According to r2SCAN+rVV10, lead hafnate [No. 161] has a cell volume per atom of 14.0 Å3/atom. As measured, PbHfO3 (Pbam) has a volume of 14.12 Å³/atom (diffraction).
According to DFT-r2SCAN, CuZr$_4$Se$_4$S$_4$ (100) [No. 216] has a γ$_{surf}$ of 0.48 J m-2.
According to DFT-r2SCAN, Hf$_3$TaRu$_4$ (100) [No. 229] has an E$_{vac}$ − E$_F$ of 3.55 eV.
At the r2SCAN+D3 level, titanium trisulfide [No. 11] shows a shear modulus of elasticity of 28 GPa and a tensile modulus of 70 GPa.
At the DFT-r2SCAN level, a neutral oxygen-site vacancy in Gd$_3$CuO$_6$ [No. 2] (O-rich) shows an energy of formation of 2.11 eV.
According to DFT-r2SCAN, Hg$_2$Al$_2$S$_5$ [No. 5] has a shear modulus of elasticity of 19 GPa and a tensile modulus of 49 GPa.
According to the study of a defect (r2SCAN+rVV10, against HSE06's band edges), boron substituting for carbon in Al$_2$CS [No. 164] has a formation energy of the defect with the Fermi level at mid-gap, under growth conditions that favour it of 1.35 eV.
According to r2SCAN+rVV10, BaRh$_2$Sb$_2$ [No. 62] has a net magnetic moment μ of 0.00 Bohr magnetons per atom.